Sn<sub>3</sub>S<sub>2</sub>Se<sub>4</sub> (space group P3m1) (-0.5% [0001] uniaxial strain) was studied in DD-RSH-CAM, where its calculated smallest direct gap equals 1.864 eV.

Within DD-PBE0, Ga<sub>2</sub>AlAs<sub>3</sub> (space group P3m1) is found to have a calculated smallest direct gap of 1.219 eV.

Within MS2, Tl<sub>2</sub>CdZnF<sub>6</sub> (space group P4/mmm) is found to have a calculated smallest direct gap of 3.936 eV.

hexagonal CdSe (under uniaxial strain of +2% in the [1-100] direction, other dimensions fixed) was studied in HSE, where its calculated smallest direct gap equals 1.488 eV. In the lab, unstrained CdSe (P63mc) shows a band gap of 1.7 eV (bulk).

Within HSE, Rb2Li2TeSe (space group Imma) is found to have a calculated smallest direct gap of 3.105 eV.

SiP (space group P-3m1) (biaxially strained by -1% in the (0001) plane) was studied in r2SCAN+rVV10, where its calculated smallest direct gap equals 2.300 eV. As measured, unstrained SiP (Cmc21) has a band gap of 1.71 eV.

NaNO3 (space group R32) was studied in DFT-LDA, where its calculated smallest direct gap equals 3.505 eV.

Within HISS+SOC, ZnSiPSb (space group Cc) ((001) in-plane biaxial strain of +1.5%, no out-of-plane cell relaxation) is found to have a calculated smallest direct gap of 1.592 eV.

ceria (CeO<sub>2</sub>) (biaxially strained by +0.5% in the (111) plane) was studied in DD-r2SCANH, where its calculated smallest direct gap equals 3.392 eV. Experimentally, unstrained CeO2 (cubic fluorite, Fm-3m) has a smallest direct gap of 3.27 eV (powder, UV-vis absorption).

ThNF (space group R-3m) was studied in r²SCAN, where its calculated smallest direct gap equals 2.582 eV. In experiments on it, the band gap is 3.0 eV (approximate experimental value).

ordered W<sub>0.25</sub>Mo<sub>0.75</sub>Se<sub>2</sub> (space group P-6m2) (-0.75% [11-20] uniaxial strain) was studied in HSE06+D3(BJ), where its calculated smallest direct gap equals 1.942 eV, its energy relative to the unstrained cell equals 0.707 meV/atom and its uniaxial stress, positive in tension equals -1.632 GPa.

ordered Mg<sub>0.5</sub>Cd<sub>0.5</sub>S (space group I-42d) was studied in HSE12s, where its calculated smallest direct gap equals 3.321 eV.